Calculated properties

Crystal & Symmetry & System & experiment & Method & Remark & Result \\
\hline
Al1 Ga3 In2 Sb6 & P$\bar{4}$m2 & Ge$_{\mathrm{Sb}}$ center (site 1 of 3), 1 out of 12 & - & HSE06 hybrid DFT & doubtful: it includes the strain energy of another functional's geometry & substitution energy 1.11 eV \\
Al1 Pd1 Pt2 & P4/mbm & Ga$_{\mathrm{Al}}$ center, 1 out of 8 & - & MS-PBEl & - & density of states N(E) averaged over approximately E$_{F}$ ± 0.4 eV 0.625 states/eV per atom \\
Fe1 La2 Li1 O6 & R$\bar{3}$ & - & - & r2SCAN+rVV10 & not the ground state & largest local magnetic moment (spin contribution) 2.438 μ_B \\
CuS2 & R-3m & (11-20) surface, 12.7 Å film & bulk CuS2 (Pa-3): band gap 0 eV (a metal, no gap) & r2SCAN meta-GGA & - & calculated electronic band gap 0.00 eV \\